Computed values

DFT-HSE06 gives V5GaGe2 (I4/mcm) a density of states N(E) averaged over approximately EF ± 0.4 eV of 0.553 states/eV per atom.

r²SCANh gives Bi substituting for Sn in CdGa2SnAs4 (I-42m) (1 in 5) a highest spin magnetic moment among all atomic sites of 0.030 μB.

MS2 predicts that strontium metavanadate (C2/m) has a V/N of 13.0 Å³/atom. As measured, SrV2O6 (Pnma) has a volume of 12.49 Å³/atom (diffraction).

DFT-HSE06 gives α-Sr2CrO4 (I4/mmm) a V/N of 12.8 Å³/atom. Experimentally, Sr2CrO4 (Pna21) has a volume of 14.80 Å³/atom (diffraction).

MN12-SX predicts that SeSiY₂ (P4/mmm) has a density of states N(E) averaged over approximately EF ± 0.4 eV of 0.176 states/eV per atom.

r²SCAN+rVV10 predicts that Br substituting for O in α-Ga2O3 (R-3c) (1 in 24) has an energy of substitution of 7.61 eV.

DFT-PBEsol gives a neutral Fe-on-Co antisite (site 2 of 3) in FeCo5Ni12 (Cmmm) (36-atom cell) a density of states N(E) averaged over approximately EF ± 0.4 eV of 1.082 states/eV per atom, a spin polarization near EF of -58.49 %, a net μ_spin per cell of 38.25 μB and a highest spin magnetic moment among all atomic sites of 2.694 μB.

DFT-PBEsol gives substitutional Li (Li(Ge)) in germanium (with 6.25% lithium) a density of states N(E) averaged over approximately EF ± 0.4 eV of 0.202 states/eV per atom.

r²SCAN+rVV10 gives a (110)-oriented surface of FeGe₂NaO₆ (C2/c) (film 13.1 angstroms in thickness) (remark: not the ground state) a highest spin magnetic moment among all atomic sites of 4.025 μB.

DFT-PBEsol predicts that a neutral Ta-on-Ti antisite in TiAlTa2C4 (P2/m) (32-atom cell, from the pure elements) (remark: doubtful) has a defect formation enthalpy ΔHf of 0.52 eV.

DFT-HSE06 gives a (112̄0)-oriented surface of KO₂Sc (P6₃/mmc) (film 6.4 angstroms in thickness) a calculated energy band gap of 3.68 eV.

DFT (LDA) predicts that GeNi₂PdPtSi₃ (Pm) (remark: doubtful: it includes the strain energy of another functional's geometry) has a ΔH_mix relative to PtPdNi₂Ge₄ (Pm) and PtPdNi₂Si₄ (Pm) of 0.822 meV per atom.